We ran DFT-r2SCAN on Gd3YNi4Sb4 (P-43m) (at 12 GPa) and found that its volume is 19.4 Å³/atom.

When CdCl2 (R-3m) is calculated with r²SCAN+D3(BJ), the calculated band gap is 4.05 eV. Experiment gives it a band gap of 6.4 eV (single crystal, near-normal-incidence reflectance).

We ran rSCAN on ordered Ga₀.₅Al₀.₅As (No. 26) and found that its calculated band gap is 1.40 eV.

We ran DFT-PBE on HfZrO4 (I41/a) (+0.5% uniaxial strain along [001]) and found that its volume is 11.4 Å³/atom.

When TiAl₂SrO₆ (No. 121) is calculated with DFT-r2SCAN, the mean electron effective mass is 1.43 m_e.

When ordered Hf₀.₅Ti₀.₅C (No. 123) is calculated with DFT-PBE, the lowest optical phonon at the zone centre (negative if imaginary) is 217.5 cm⁻¹.

We ran MACE-MPA-0 (machine-learned potential) on SnHfCd₂O₆ (No. 87) and found that its lowest optical phonon at the zone centre (negative if imaginary) is -189.3 cm⁻¹.

When Al₃Ga₂BN₆ (No. 156) is calculated with DFT-HSE06, the calculated smallest direct gap is 4.022 eV.

We ran DFT-PBE on TiHfBN (No. 160) (-0.5% biaxial strain in the (0001) plane) and found that its volume is 11.6 Å³/atom.

When B1 ZrN (at 2 GPa) is calculated with TPSS, the density of states within about 0.2 eV of the Fermi level is 0.333 states/eV per atom and the mean Fermi velocity is 10.20 10⁵ m/s.

We ran PET-OMat-S (machine-learned potential) on alpha-Si3N4 (P31c) and found that its volume is 10.7 Å³/atom. Experimentally, it has a volume of 10.49 Å³/atom (diffraction).

When ScInO₃ (No. 156) (-2.4% biaxial strain in the (11-20) plane) is calculated with DFT-PBEsol, the energy relative to the unstrained cell is 8.878 meV/atom and the mean in-plane stress, positive in tension is -4.982 GPa.

We ran PET-OMat-S (machine-learned potential) on ordered AlP₀.₆As₀.₄ (No. 160) (remark: without LO-TO splitting) and found that its highest zone-center phonon frequency is 449 cm-1.

When SnHfSr₂O₆ (No. 87) is calculated with SevenNet-l3i5 (machine-learned potential), the formation energy is -2.82 eV/atom.

When Hf3VO8 (P-4m2) (at 6 GPa) is calculated with DFT-PBEsol, the largest spin moment on one atom is 1.051 μB.

We ran r²SCAN+rVV10 on NbWMo2Se8 (P-6m2) (+1.5% uniaxial strain along [1-100], other dimensions held) and found that its mean distance to the nearest neighbour is 2.552 Å, its shortest distance from Mo to its first shell of neighbours is 2.541 Å and its longest distance from Mo to its first shell of neighbours is 2.553 Å.